Calculated properties

[r2SCAN+rVV10] CuNa2SbSe4 [I-42m, #121]: volume = 27.6 Å³ per atom
[r2SCAN+U] hematite (iron sesquioxide): volume = 10.1 Å³ per atom [experiment: volume 10.04 Å³/atom (diffraction)]
[r2SCAN+rVV10] Mg2GeTe2Se2 [C2, #5]: volume = 29.3 Å³ per atom
[PBEsol] NaLi2Sc4W3Mo2Co2 [P4/mmm]: volume = 18.3 Å³ per atom
[r2SCAN] CaPd6Ag [P4/mmm]: volume = 16.2 Å³ per atom
[r2SCAN] IrAl [P213]: volume = 14.0 Å³ per atom
[r2SCAN] ordered TiRu2Sn0.5Ge0.5 [P4/mmm, #123]: volume = 14.5 Å³ per atom
[r2SCAN+rVV10] cesium silver bromide CsAgBr2 [Cmcm, #63]: volume = 33.0 Å³ per atom [experiment: volume 33.86 Å³/atom (diffraction)]
[rev-vdW-DF2] NbCsSBr4 [C2, #5]: volume = 32.3 Å³ per atom
[r2SCAN+rVV10] Ba8Pt3Bi3 [R3]: volume = 37.0 Å³ per atom
[HSE06] Zn8SbO9F3 [Imm2]: volume = 11.4 Å³ per atom
[r2SCAN+U] nickel cobalt tin oxide NiCoSn2O6 [R-3, #148]: volume = 11.3 Å³ per atom